Compound & Space group & Case & Theory & Remark & Result & expt. \\
\hline
La2PdSi3 & Pmm2 & +3% biaxial strain in the (001) plane, other dimensions held & optB88-vdW & - & mean density of states in a window of roughly ±0.2 eV centred on E_F 0.466 states/eV per atom & - \\
rhombohedral In2Ga3Sb3As2 & R3m & - & MACE-MPA-0 (machine-learned potential) & - & C44 19.56 GPa; Poisson's ratio ν_H in the Hill approximation 0.298; empirically estimated Vickers hardness 3.336 GPa; aggregate compressional wave velocity V_P 3.805 km s⁻¹; speed of sound (shear waves, polycrystal) 2.042 km s⁻¹; θ_D from the mean sound velocity 218.7 K & - \\
SrBiAsO6 & P312 & +2.4% biaxial strain in the (0001) plane & BLYP & - & E(ε) − E(0) 11.98 meV/atom; mean in-plane stress σ_∥ (positive = tensile) 5.216 GPa & - \\
monoclinic copper zinc indium sulfide Cu2ZnIn2S5 & Cm & - & HSE06 hybrid DFT & - & calculated band gap 1.20 eV & - \\
Zn6HgSe3Te4 & R3m & - & MACE-MPA-0 (machine-learned potential) & - & shear modulus (VRH average) 19.17 GPa; Hill-averaged Young's modulus 50.50 GPa; C11 75.47 GPa; C12 32.85 GPa; C13 27.69 GPa; C33 87.62 GPa & - \\
rhombohedral Cd3HgS2Se2 & R3m & - & TASK & - & calculated minimum direct band gap 1.263 eV & - \\
trigonal titanium zirconium carbide TiZrC & P3m1 & - & HSE06 hybrid DFT & without LO-TO splitting & ω_max(Γ) 595 1/cm & - \\
27R-SiC & R3m & +3% uniaxial strain along [1-100] & MACE-MPA-0 (machine-learned potential) & without LO-TO splitting & ω_max(Γ) 863 1/cm & unstrained SiC (3-layer polytype, F-43m): highest zone-centre phonon 795 cm⁻¹ (Raman) \\
RbMg4SbBi2 & P4/mmm & - & DFT-LDA & - & formation enthalpy -0.42 eV/atom & - \\
tetragonal Ti-Cu-Ag compound Ti4CuAg & P4/mmm & - & AM05 & - & formation enthalpy -0.09 eV/atom & - \\
tetragonal Zr-Ti-Ag-In compound ZrTiAgIn & P4mm & - & MACE-MPA-0 (machine-learned potential) & - & C44 62.99 GPa; Poisson's ratio ν_H in the Hill approximation 0.323; aggregate compressional wave velocity V_P 4.297 km s⁻¹; speed of sound (shear waves, polycrystal) 2.197 km s⁻¹; θ_D from the mean sound velocity 271.6 K & - \\
tetragonal tungsten gallium phosphide W2GaP & P4mm & - & HSE06 hybrid DFT & - & formation enthalpy -0.08 eV/atom & - \\